Al3N6Sc2Y (space group P3m1, trigonal) by PET-OMAD-S (machine-learned potential) => mean atomic volume 10.2 Å3/atom
Mg3S4Se4Zn5 (space group Pm, monoclinic), -1.5% axial strain in the [010] direction by DFT (PBEsol) => mean atomic volume 21.9 Å3/atom
δ′-Ti2N (space group I41/amd), -3% biaxial strain in the (001) plane by DFT-LDA => mean atomic volume 11.5 Å3/atom [experimental value: unstrained Ti2N (I41/amd): volume 12.58 Å³/atom (diffraction)]
Fe3Ge8Mn (space group C222, orthorhombic) by DFT-LDA => mean atomic volume 13.4 Å3/atom